Computed values

## SnPtZr6 [Pm-3, cubic]
DFT-LDA results
electronic density of states near the Fermi level (within about 0.2 eV): 0.981 states/eV per atom

## Al4CuRu [C2/m, monoclinic], uniaxially strained by -1.5% along [100]
GGA-PBEsol results
electronic density of states near the Fermi level (within about 0.2 eV): 0.217 states/eV per atom
E_strained − E_unstrained: 2.345 meV/atom
σ (uniaxial, tension positive): -3.278 GPa

## L10 FePt [P4/mmm]
WC results
electronic density of states near the Fermi level (within about 0.2 eV): 0.637 states/eV per atom
Fermi-surface average of vF: 5.056 10⁵ m/s
spin polarization near the Fermi level: -36.50 %
maximum spin magnetic moment on a single atom: 2.821 μB
magnetocrystalline anisotropy energy (positive for an easy axis): 1.420 meV/atom
Ku: 16.76 MJ/m³
measured: ordered moment = 2.8 μB (for Fe, by neutron diffraction, on a bulk sample); FePt (L1_0, P4/mmm): magnetic anisotropy constant = 6.6 MJ/m³ (uniaxial Ku)

## AlRu2Lu3 [P4/mmm, tetragonal], -3.6% equibiaxial strain in (001)
r²SCAN results
electronic density of states near the Fermi level (within about 0.2 eV): 0.472 states/eV per atom
E_strained − E_unstrained: 30.97 meV/atom
direction-averaged in-plane stress σip (positive for tension): -6.867 GPa

## titanium(II) selenide (TiSe) [Pnma, orthorhombic], -2.4% equibiaxial strain in (001)
GGA-PBEsol results
electronic density of states near the Fermi level (within about 0.2 eV): 0.525 states/eV per atom
E_strained − E_unstrained: 11.55 meV/atom
direction-averaged in-plane stress σip (positive for tension): -4.502 GPa

## GaCo2Fe [Fm-3m, cubic], external pressure of 4.5 GPa
WC results
electronic density of states near the Fermi level (within about 0.2 eV): 0.280 states/eV per atom
Fermi-surface average of vF: 6.012 10⁵ m/s
spin polarization near the Fermi level: 54.22 %
maximum spin magnetic moment on a single atom: 2.728 μB

## NiNb7 [Im-3m, cubic]
HSE results
electronic density of states near the Fermi level (within about 0.2 eV): 0.760 states/eV per atom
Hill-averaged shear modulus GH: 52.62 GPa
E_VRH: 144.3 GPa
C11: 305.9 GPa
C12: 126.8 GPa
C44: 36.31 GPa

## HfTiS2Se2 [P-3m1], +1% biaxial strain in the (0001) plane, other dimensions held
DFT-LDA results
electronic density of states near the Fermi level (within about 0.2 eV): 0.250 states/eV per atom

## Mo2Ta2CN3 [P3m1, trigonal]
r²SCAN results
electronic density of states near the Fermi level (within about 0.2 eV): 0.308 states/eV per atom

## NbZr4CN4 [R3m, rhombohedral], +3.6% equibiaxial strain in (0001)
BEEF-vdW results
remark: doubtful: the k-mesh, or the interpolation on it, may be too coarse
electronic density of states near the Fermi level (within about 0.2 eV): 0.363 states/eV per atom

## Zr4TiC2Se [P-6m2]
r2SCAN+rVV10 results
electronic density of states near the Fermi level (within about 0.2 eV): 0.437 states/eV per atom

## MnP-type ruthenium monophosphide
DFT-LDA results
electronic density of states near the Fermi level (within about 0.2 eV): 0.567 states/eV per atom

## PbGa3Ba4 [Pmm2, orthorhombic], at the lattice parameters of Ba4Ga3Ge
MS-B86bl results
electronic density of states near the Fermi level (within about 0.2 eV): 1.011 states/eV per atom

## MnV [Imma, orthorhombic]
DFT-LDA results
electronic density of states near the Fermi level (within about 0.2 eV): 0.703 states/eV per atom
Fermi-surface average of vF: 4.286 10⁵ m/s

## HfNb4N5 [C2/m]
rSCAN results
electronic density of states near the Fermi level (within about 0.2 eV): 0.357 states/eV per atom

## ordered TiS1.5Te0.5 [P3m1, trigonal], external pressure of 6 GPa
HSE12s results
electronic density of states near the Fermi level (within about 0.2 eV): 0.244 states/eV per atom

## Al2SiO [I-42d]
DFT-LDA results
electronic density of states near the Fermi level (within about 0.2 eV): 0.077 states/eV per atom

## CuNiRhRu [Cmm2, orthorhombic]
GGA-PBEsol results
electronic density of states near the Fermi level (within about 0.2 eV): 1.455 states/eV per atom
Fermi-surface average of vF: 2.584 10⁵ m/s

## MgCa5 [C2/m, monoclinic]
DFT-LDA results
electronic density of states near the Fermi level (within about 0.2 eV): 1.174 states/eV per atom

## AuSb4 [I41/a, tetragonal]
DFT-LDA results
electronic density of states near the Fermi level (within about 0.2 eV): 0.544 states/eV per atom

## Sn4CuAg4Au [Pm, monoclinic], +1% equibiaxial strain in (100), other strain components zero
GGA-PBEsol results
electronic density of states near the Fermi level (within about 0.2 eV): 0.323 states/eV per atom
E_strained − E_unstrained: 2.042 meV/atom
direction-averaged in-plane stress σip (positive for tension): 1.660 GPa

## V2Zr2C3 [R3m, rhombohedral], at the lattice parameters of Ta2V2C3
GGA-PBEsol results
electronic density of states near the Fermi level (within about 0.2 eV): 0.470 states/eV per atom

## Ga6PdBa [P4/mmm, tetragonal], +2% equibiaxial strain in (001), other strain components zero
DFT-LDA results
remark: doubtful
electronic density of states near the Fermi level (within about 0.2 eV): 0.375 states/eV per atom

## VZr3O [Cmcm, orthorhombic], antiferromagnetic order between adjacent (001) planes
GGA-PBEsol results
electronic density of states near the Fermi level (within about 0.2 eV): 1.081 states/eV per atom
maximum spin magnetic moment on a single atom: 0.849 μB
energy relative to the ferromagnetically initialized configuration: 13.85 meV per V atom